Q: What does GGA-PBE give for monoclinic thulium niobium oxide Tm4Nb2O11 (C2/m, No. 12) (remark: 4f levels left out)?
A: The computed bandgap energy is 2.82 eV.

Q: What does HSE06 give for orthorhombic Al(SO4)F (Pna2_1, No. 33)?
A: The computed bandgap energy is 8.46 eV.

Task: estimate the HSE06 result for rhombohedral potassium lutetium mercury telluride KLuHgTe3 (R-3m, No. 166).
Answer: computed bandgap energy 1.34 eV

Q: What does HSE06 give for cubic lanthanum platinum antimonide LaPtSb (F-43m, No. 216)?
A: The computed bandgap energy is 0.87 eV.

Q: What does GW (G0W0@r2SCAN) give for wurtzite BeO (start: r²SCAN)?
A: The computed bandgap energy is 11.18 eV.
When it is measured, the band gap is 10.6 eV.

Task: estimate the HSE06 result for monoclinic Al2Si2O7 (C2/m, No. 12).
Answer: computed bandgap energy 7.30 eV

Task: estimate the r2SCAN+U result for triclinic magnesium manganese fluoride MgMnF5 (P-1, No. 2).
Answer: computed bandgap energy 1.87 eV

Q: What does HSE06 give for orthorhombic Cs2(OH)2·H2O (Imm2, No. 44)?
A: The computed bandgap energy is 5.50 eV.

Q: What does HSEsol give for monoclinic Li2CdSiS4 (Pc, No. 7)?
A: The computed bandgap energy is 4.30 eV.
Measurements on Li2CdSiS4 (orthorhombic, Pmn21) find a band gap of 3.76 eV.

Task: estimate the GGA-PBE result for orthorhombic sodium iron sulfide Na2FeS2 (Ibam, No. 72).
Answer: computed bandgap energy 0.62 eV

Task: estimate the GGA-PBE result for tetragonal calcium nitride CaN2 (I4/mmm, No. 139).
Answer: computed bandgap energy 0.00 eV

Q: What does HSE06 give for cubic BaSnO3 (Pm-3m)?
A: The computed bandgap energy is 2.61 eV.
Experiment gives it a band gap of 2.95 eV (cubic perovskite, single crystal, optical transmission).

Q: What does HSE06 give for Li5CuAs2 (Pmmn)?
A: The computed bandgap energy is 0.36 eV.

Q: What does r²SCAN give for monoclinic lithium manganese aluminum hydride Li2MnAlH6 (P2_1/c, No. 14)?
A: The computed bandgap energy is 1.06 eV.

Task: estimate the GGA-PBE result for simple cubic As.
Answer: computed bandgap energy 0.00 eV
As measured, As (grey amorphous) has a band gap of 1.2 eV (300 K).

Task: estimate the DD-r2SCANH with spin-orbit coupling result for cubic rubidium lithium aluminum fluoride Rb2LiAlF6 (Fm-3m, No. 225).
Answer: computed bandgap energy 13.76 eV

Task: estimate the HSE06 result for cubic LiTaIrGa intermetallic (F-43m, No. 216).
Answer: computed bandgap energy 1.45 eV

Task: estimate the r2SCAN+rVV10 result for orthorhombic Pb3O4 (Pbam, No. 55).
Answer: computed bandgap energy 1.62 eV
When Pb3O4 (P42/mbc) is measured, the band gap is 2.1 eV (powder, optical).

Task: estimate the PBE0 result for cubic thallium tantalum telluride Tl3TaTe4 (I-43m, No. 217).
Answer: computed bandgap energy 2.67 eV

Task: estimate the HSE06 result for monoclinic AsF (P2_1/m, No. 11).
Answer: computed bandgap energy 0.00 eV

Task: estimate the DD-r2SCANH with spin-orbit coupling result for SrCdPF (P4/nmm).
Answer: computed bandgap energy 2.44 eV

Q: What does r2SCAN+U give for triclinic iron rhenium oxide FeRe2O8 (P-1, No. 2)?
A: The computed bandgap energy is 2.02 eV.

Q: What does r2SCAN+U+rVV10 give for monoclinic niobium molybdenum chloride NbMoCl6 (C2, No. 5)?
A: The computed bandgap energy is 0.26 eV.

Task: estimate the r²SCAN result for orthorhombic thorium titanium nitride ThTi2N4 (Pbcn, No. 60).
Answer: computed bandgap energy 1.77 eV